[PET-OMat-S (machine-learned potential)] paraelectric LiNbO3 [R-3c], at 10 GPa: V/N = 10.4 Å³ per atom; vs experiment: LiNbO3 (R-3c) at ambient pressure: volume 10.29 Å³/atom (diffraction)
[r²SCAN] Si2GeN4 [P21/m], +3.6% shear deformation between [100] and [010]: CBM effective mass = 0.42 m0
[PBEsol] strontium aluminum niobate (Sr2AlNbO6) [P4/mmm]: V/N = 11.9 Å³ per atom
[PBEsol] YLuSi2O7 [C2], +0.75% uniaxial strain along [010]: calculated direct band gap = 4.803 eV
[PET-OMAD-S+D3(BJ) (machine-learned potential)] BTO (BaTiO3) [Amm2], under biaxial strain of +2% in the (010) plane, other dimensions fixed: E(ε) − E(0) = 10.63 meV/atom, average in-plane normal stress (+ tensile, − compressive) = 6.462 GPa
[PET-OMat-S (machine-learned potential)] Mn2Co3Fe5 [P4/mmm]: V/N = 11.3 Å³ per atom
[WC] In2ZnCoLi4 [R3m], +0.8% (10-10) biaxial strain: V/N = 15.5 Å³ per atom
[PBEsol] STO (SrTiO3) [P4mm]: E_form = -3.28 eV atom⁻¹; vs experiment: SrTiO3 (Pm-3m): formation enthalpy -1672.4 kJ/mol (298 K)
[PET-OMat-S (machine-learned potential)] GeScBiTe4 [Cccm]: E_form = -0.43 eV atom⁻¹
[HSE06@PBE] Al2SbAs [Pmn21]: calculated direct band gap = 1.445 eV
[LAK] MoHf5C4 [P-3m1], under 4 GPa: DOS within ~0.2 eV of E_F = 0.333 states/eV per atom
[PBEsol] GaInSc2Se6 [R3], -2% (0001) biaxial strain (remark: doubtful: the gap is so narrow that the bands may be inverted): directionally averaged hole effective mass (harmonic mean) = 0.429 m0